Computed values

We ran HSE12s on LaScC (Pmmn) and found that its calculated band gap is 0.00 eV.
When AgPt3 (Pmmm) (on the lattice of RhPt3) is calculated with r²SCAN, the density of states within about 0.2 eV of the Fermi level is 1.182 states/eV per atom and the mean Fermi velocity is 3.152 10⁵ m/s.
When Mo3Ru2Cu3 (P-4m2) is calculated with PET-OMat-S (machine-learned potential), the elastic constant C44 is 93.58 GPa and the Poisson's ratio (Hill average) is 0.397.
We ran PET-OMAD-S (machine-learned potential) on MgSn2S2Se (I4/mmm) and found that its volume is 22.8 Å³ per atom.
When RuPtO4 (Cmmm) is calculated with HSEsol (remark: doubtful: the cells may be in different spin or electronic states, so their differences needn't come from the stated change), the density of states within about 0.4 eV of the Fermi level is 0.262 states/eV per atom.
When Al3NP2 (P63mc) (at 7.5 GPa) is calculated with PBEsol (remark: without LO-TO splitting), the top optical phonon is 750 cm⁻¹.
When Sc3Ni2Zn (P4/mmm) is calculated with LDA, the density of states within about 0.4 eV of the Fermi level is 0.747 states/eV per atom.
We ran r²SCAN on B2 ruthenium aluminide (Pm-3m) and found that its lattice constant a is 2.982 Å, its density is 8.015 g/cm³, its mean distance to the nearest neighbour is 2.583 Å and its mean distance from Ru to its 8 nearest neighbours is 2.583 Å. Experiment gives it a = 2.992 Å (diffraction) and a density of 7.95 g/cm³ (B2).
We ran PET-MAD-S 1.6+D3(BJ) (machine-learned potential) on As2OSeS (P1) (-1.6% biaxial strain in the (010) plane) and found that its volume is 21.1 Å³ per atom.
When LiAl2NbO6 (R3) is calculated with PBEsol, the calculated smallest direct gap is 3.604 eV.
When CaLa2YRu (P4/mmm) is calculated with PBEsol, the resistivity times mean free path, ρλ (in the basal plane) is 18.23 10⁻¹⁶ Ω m², the resistivity times mean free path, ρλ (along c) is 16.92 10⁻¹⁶ Ω m², the Poisson's ratio (Hill average) is 0.310, the longitudinal speed of sound in a polycrystal is 3.745 km/s, the transverse speed of sound in a polycrystal is 1.966 km/s and the elastic Debye temperature is 203.5 K.
We ran r²SCAN on Zr2IrPtCu2Al2 (P-4m2) and found that its density of states within about 0.2 eV of the Fermi level is 0.532 states/eV per atom.
We ran HISS on Mo2Ru3Ni (P-6m2) (+4.5% shear strain between [11-20] and [1-100]) (remark: doubtful) and found that its shear stress is 4.933 GPa.
When GaY2Ag (Fm-3m) is calculated with LDA, the volume is 21.9 Å³ per atom.
When CaPtCuSi2 (I-4m2) is calculated with r²SCAN, the calculated band gap is 0.00 eV.
We ran MS2 on SrCuIn2Ge (I4mm) (remark: doubtful: it includes the strain energy of another functional's geometry) and found that its energy of formation is -0.37 eV per atom.
When CaNi3Al2 (P6/mmm) (at 4 GPa) is calculated with HSE06 (remark: without LO-TO splitting), the top optical phonon is 402 cm⁻¹.
We ran PET-OMat-S (machine-learned potential) on MgZrPdGa (F-43m) and found that its shear modulus (Hill average) is 37.51 GPa, its Young's modulus (Hill average) is 100.1 GPa, its elastic constant C11 is 128.3 GPa, its elastic constant C12 is 87.50 GPa, its elastic constant C44 is 56.30 GPa and its Poisson's ratio (Hill average) is 0.335.
When ZrMoS3Te (P3m1) (at 4 GPa) is calculated with HSE06+D3(BJ), the volume is 18.5 Å³ per atom.
When hcp Co (P63/mmc) is calculated with TASK, the net moment is 1.76 μB per atom. In the lab, it shows a saturation moment per atom of 1.715 μB (single crystal, Magnetic balance from -183 degC up).
We ran PBEsol on NaLiSrBr4 (Cm) (remark: without LO-TO splitting) and found that its top optical phonon is 287 cm⁻¹.
We ran PBEsol on Pb3Sn2Se2Te3 (R3m) (remark: doubtful: the gap is so narrow that the bands may be crossed or inverted) and found that its calculated band gap is 0.12 eV.
When CdHg5Te6 (P3m1) is calculated with CHGNet 0.3.0 (machine-learned potential), the volume is 36.8 Å³ per atom.
We ran r2SCAN+rVV10 on Hf3ScP4 (P3m1) and found that its energy of formation is -1.52 eV per atom.
When La2Cu2GeGa (P-6m2) is calculated with HSEsol, the calculated band gap is 0.00 eV.
We ran r²SCAN on BaSrY2Se6 (Cm) and found that its density is 4.443 g/cm³, its mean distance to the nearest neighbour is 2.774 Å, its lattice constant a is 15.32 Å, its lattice constant b is 5.601 Å, its lattice constant c is 7.955 Å and its β of the conventional cell is 106.3 °.
When GaAl3PAs3 (Amm2) is calculated with HSE06, the calculated band gap is 2.04 eV.
We ran PBEsol on GaAl2As3 (C222) (remark: doubtful) and found that its mean electronic relative permittivity is 10.75, its mean lattice thermal conductivity at 300 K is 31.76 W/(m K), its mean lattice thermal conductivity at 300 K with a single isotope of each element is 32.03 W/(m K) and its long-wavelength refractive index (mean over directions) is 3.279.
When Ta4Cr3 (I4/mmm) is calculated with HSE06, the volume is 15.1 Å³ per atom.
When Sr2LaTaO6 (C2/m) is calculated with HLE16 (remark: doubtful), the hole mass (harmonic mean over directions) is 5.719 m_e.
We ran PET-OMAD-S+D3(BJ) (machine-learned potential) on RbBaSbCl6 (P312) (remark: doubtful: it relaxed to a cell whose proportions differ from the given one's by over 8%) and found that its bulk modulus is 16 GPa.
When HfNi3 (Pm-3m) is calculated with r²SCAN, the density is 11.67 g/cm³, the mean distance to the nearest neighbour is 2.613 Å, the lattice constant a is 3.695 Å and the mean distance from the Ni site to its 12 nearest neighbours is 2.613 Å.